DFT results

Task: estimate the PBEsol result for Lu2Zn3Si [Fmmm].
Answer: volume 17.7 Å³/atom

Q: What does rigid-ion Morse (force field) give for BaNiO2 [Cmcm] (+2.4% biaxial strain in the (100) plane) (remark: doubtful: it relaxed to a cell whose proportions differ from the given one's by over 8%)?
A: The volume is 17.9 Å³/atom.
Measurements on unstrained BaNiO2 (Cmcm) find a volume of 15.58 Å³/atom (diffraction).

Q: What does PET-OMat-S (machine-learned potential) give for Mg2CaAsSb [P3m1]?
A: The volume is 26.3 Å³/atom.

Q: What does PBEsol give for V2AuCuAg4Te8 [I-4m2]?
A: The volume is 29.3 Å³/atom.

Task: estimate the PET-MAD-S 1.6 (machine-learned potential) result for In3Sc4N7 [I4/mmm] (under biaxial strain of +0.5% in the (001) plane).
Answer: volume 11.9 Å³/atom

Task: estimate the r²SCAN result for AgBiSe2 [P-42_1m].
Answer: volume 27.0 Å³/atom
As measured, AgBiSe2 (R-3m) has a volume of 24.77 Å³/atom (diffraction).

Task: estimate the r²SCAN result for Sr3Sb2O8 [R-3m].
Answer: volume 15.8 Å³/atom

Task: estimate the PBEsol result for TiMnF6 [P-1] (remark: doubtful).
Answer: volume 14.5 Å³/atom